## 2H-CuGaO2 in P63/mmc
DFT (LDA) results
density: 6.507 g/cm³
average nearest-neighbor distance: 1.858 Å
lattice constant a: 2.935 Å
unit-cell edge length c: 11.31 Å
Ga-site bond length averaged over the 6 nearest neighbours: 1.971 Å
measured: CuGaO2 (R-3m): density 6.034 g/cm³ (X-ray)

## CsPbCl2I in Pmmm
PET-MAD-S 1.6 (machine-learned potential) results
volume per atom: 41 Å^3/atom

## Zr3GeO8 in Cmmm
DFT-PBE results
ε(0): 50

## rhombohedral Al4C3 in R-3m, -1.5% biaxial strain in the (0001) plane
CHGNet 0.3.0 (machine-learned potential) results
lowest optical-branch frequency at the BZ center (negative for an imaginary mode): 131.2 cm^-1

## Mn2Fe2CoNi3 intermetallic in P4mm, under biaxial strain of +1.5% in the (001) plane
DFT-PBEsol results
lattice constant a: 2.469 Å
unit-cell edge length c: 13.95 Å
density: 8.915 g/cm³
average nearest-neighbor distance: 2.446 Å
shortest Fe–neighbor distance in the first coordination shell: 2.469 Å
maximum first-shell bond length around iron: 2.493 Å

## Ba2YTaO6 in Fm-3m, +1% uniaxial strain along [110]
HSE06@PBE results
computed lowest direct bandgap: 5.099 eV
measured: unstrained Ba2YTaO6 (Fm-3m): band gap 4.6 eV (powder, diffuse reflectance)

## EuHgO2 (europium mercury oxide) in P6322
PBE+U results
net magnetization: 1.7 Bohr magnetons per atom

## HfZrCoP (hafnium zirconium cobalt phosphide) in P21/m
PET-OMat-S (machine-learned potential) results
volume per atom: 16 Å^3/atom

## CuZnSn2O6 in R3
MACE-MPA-0 (machine-learned potential) results
single-crystal elastic constant C11: 241.4 GPa
single-crystal elastic constant C12: 153.0 GPa
single-crystal elastic constant C13: 95.54 GPa
single-crystal elastic constant C33: 202.6 GPa
single-crystal elastic constant C44: -1.94 GPa

## Ca2Cd3As3 in P4mm
DFT-r2SCAN results
volume per atom: 23 Å^3/atom

## Sn4Ge3 (tin germanide) in C2/m, under biaxial strain of +1.2% in the (010) plane
DFT-PBE results
D(E) averaged from about 0.2 eV below to about 0.2 eV above E_F: 0.497 states/eV per atom
average in-plane stress (tensile positive): 0.390 GPa

## InGaSeTe in R3m, +3% biaxial strain in the (0001) plane
DFT (LDA) results
remark: without LO-TO splitting
maximum zone-center phonon frequency (no LO-TO splitting): 248 cm^-1